First-principles data

When FePdNi (Imm2) is calculated with EAM (force field), the lowest optical phonon at the zone centre (negative if imaginary) is 131.7 cm⁻¹. When AuC6F5 (Cmcm) is calculated with PET-MAD-S 1.6+D3(BJ) (machine-learned potential), the lowest optical phonon at the zone centre (negative if imaginary) is 12.66 cm⁻¹. When MnFePtNi₅ (Amm2) is calculated with v2-sregTM, the magnetic moment is 1.29 μB/atom. We ran SevenNet-0 (machine-learned potential) on Sc₄Ag₂PdAl (R-3m) and found that its volume is 19.5 Å³/atom. When Ca₃Ni₂In₇ (Cmmm) is calculated with PBE, the volume is 24.7 Å³/atom. When Ni₃Ag₂PtCu₉ (Cm) is calculated with vdW-DF-C09 (remark: doubtful: the smearing may have much effect on the result), the magnetic moment is 0.00 μB/atom. When CsCl-type InLa (Pm-3m) is calculated with r2SCAN (remark: doubtful), the volume is 31.0 Å³/atom. When ordered Ga₁.₅Al₀.₅NAs (Pm) (+1% biaxial strain parallel to (001)) is calculated with vdW-DF-cx, the density of states within about 0.2 eV of the Fermi level is 0.029 states/eV per atom. We ran HSE06 on CsRbPtH₄ (I-4m2) and found that its volume is 23.2 Å³/atom. When SnPt₄Te₁₀ (C2/m) (pressurized to 3 GPa) is calculated with LDA, the density of states within about 0.4 eV of the Fermi level is 0.387 states/eV per atom. We ran r2SCAN on Cd₅HgO₆ (C2/m) (-0.8% biaxial strain parallel to (001)) and found that its reflectance at 589 nm is 21.64 %, its refractive index at 589 nm is 2.647, its extinction coefficient at 589 nm is 0.460, its refractive index at 193 nm is 1.944 and its extinction coefficient at 193 nm is 1.031. We ran PBEsol on SrCu₂Si₂ (I4/mmm) (pressurized to 16 GPa) and found that its reflectance at 589 nm is 43.38 %, its refractive index at 589 nm is 2.157, its extinction coefficient at 589 nm is 2.296, its refractive index at 193 nm is 1.498 and its extinction coefficient at 193 nm is 1.887. When Mg₂NiCd (Fm-3m) is calculated with PBEsol, the volume is 16.7 Å³/atom. In the lab, CuO (C2/c) shows a volume of 10.13 Å³/atom (diffraction). When CuO (C2/m) is calculated with r2SCAN, the volume is 9.9 Å³/atom. We ran MACE-MPA-0 (machine-learned potential) on Ge4SO7 (R3) and found that its volume is 10.3 Å³/atom. When Ag₆Si₂O₇ (P2/c) is calculated with HSEsol, the calculated band gap is 1.37 eV. We ran MACE-MPA-0 (machine-learned potential) on Cu₂Ag₆In (Immm) and found that its formation energy is 0.04 eV/atom. We ran GW (G0W0@r2SCAN) on MgSc₂SiSe₆ (R-3) and found that its calculated band gap is 1.70 eV. We ran PBEsol on ordered NbCoGe₀.₅Si₀.₅ (Pmc2₁) (pressurized to 12 GPa) and found that its volume is 12.8 Å³/atom. When N₂O (Pnma) (pressurized to 8 GPa) is calculated with rev-vdW-DF2, the calculated band gap is 5.22 eV. When CaTiAs₂O₈ (C2/m) is calculated with r2SCAN, the onset of strong absorption (10 per μm) is 3.742 eV, the reflectance at 589 nm is 11.77 %, the refractive index at 589 nm is 2.044, the extinction coefficient at 589 nm is 0.000, the refractive index at 193 nm is 2.189 and the extinction coefficient at 193 nm is 0.669. When ordered In₀.₆Ga₀.₄P (P4/mmm) is calculated with HSE06 (remark: doubtful), the density of states within about 0.2 eV of the Fermi level is 0.278 states/eV per atom. When BaRhAsO6 (P-31c) is calculated with MACE-MPA-0 (machine-learned potential), the formation energy is -1.63 eV/atom. When V2N (P42/mnm) is calculated with HSE06, the volume is 10.3 Å³/atom. When C₁₀H₁₂N₂Se₄ (P-1) is calculated with r2SCAN+D3(BJ) (remark: doubtful: it includes the strain energy of another functional's geometry), the formation energy is -0.02 eV/atom. When RbIrF₆ (R-3m) is calculated with r2SCAN, the largest spin moment on one atom is 1.323 μB. We ran PBEsol on RuAu7 (I4/mmm) and found that its density of states within about 0.4 eV of the Fermi level is 0.785 states/eV per atom, its shear modulus (Hill average) is 17.69 GPa, its Young's modulus (Hill average) is 51.39 GPa, its largest spin moment on one atom is 0.942 μB, its Poisson's ratio (Hill average) is 0.452 and its longitudinal speed of sound in a polycrystal is 3.311 km/s. We ran HSE06 on K₂NaLaF₆ (I4/m) (+1.5% (001) biaxial strain, out-of-plane dimension fixed) (remark: doubtful) and found that its hole mass (harmonic mean over directions) is 4.666 m_e. We ran LC-ωPBE on wolframite-type MnMoO4 (P2/c) and found that its magnetic moment is 0.83 μB/atom. When ZnSnSCl₂ (Cmcm) (uniaxial [001] strain of -1.6%) is calculated with r2SCAN+rVV10, the energy relative to the unstrained cell is 0.858 meV/atom and the uniaxial stress, positive in tension is -0.641 GPa. We ran HLE17 on Cr₂BiTe₆ (P-31m) (spin-restricted) and found that its density of states within about 0.4 eV of the Fermi level is 1.237 states/eV per atom. When MoCoNi₂Si₅ (Imm2) is calculated with PET-OMat-S (machine-learned potential), the bulk modulus is 158 GPa.